[r2SCAN] monoclinic NaPVO4 in No. 15: net magnetic moment μ = 0.00 μB/atom
[PBE] ScCu2 in I4/mmm, -1.6% biaxial strain in the (001) plane: (001) out-of-plane strain = 1.597 %
[PBE] hexagonal NaAuTe in No. 194, ε_[0001] = +1%, uniaxial: strain averaged over the two transverse directions = -0.058 %
[LAK] triclinic HfSi2GeO8 in No. 2, under 12 GPa: atomic volume = 9.0 Å³/atom
[BLYP] cubic K2SrNiN6O12 in No. 202, under 3 GPa: net magnetic moment μ = 0.09 μB/atom
[PBE+D3] rhombohedral KBe2BO3F2 in No. 155, input symmetry: R32, No. 155: atomic volume = 12.0 Å³/atom [measured: volume = 11.78 Å³/atom (diffraction)]
[PBE] cubic In4PN3 in No. 215: formation enthalpy = 0.12 eV per atom
[PET-OMat-S (machine-learned potential)] orthorhombic Mo2CrN3 in No. 36: formation enthalpy = -0.50 eV per atom
[PBE+U] cubic Cr3Co4CuO12 in No. 204: net magnetic moment μ = 0.35 μB/atom
[r2SCAN] hexagonal Ta3AlC2 in No. 194, (0001) plane strained biaxially by +1.2%: (0001) out-of-plane strain = -0.845 %
[PET-MAD-S 1.6 (machine-learned potential)] monoclinic Mo3Ru3P2 in No. 6: lowest zone-centre optic mode frequency (negative when imaginary) = 93.49 cm-1
[TPSS] rhombohedral YbPbS2 in No. 166 (remark: doubtful: it includes the strain energy of another functional's geometry): formation enthalpy = -1.45 eV per atom
[PBE] orthorhombic SnGeO4 in No. 31, sheared by +3.38% between the [001] and [100] axes: calculated band gap = 0.67 eV
[PET-OMat-S (machine-learned potential)] cubic NiCoAl in No. 216: atomic volume = 13.6 Å³/atom
[PBE] tetragonal Ba2SnTiO6 in No. 123, ε_[100] = +3%, uniaxial (remark: doubtful): direction-averaged hole mass m_h (harmonic mean) = 1.155 m_0
[PBEsol] AlB2N2Sb in Cm: formation enthalpy = -0.47 eV per atom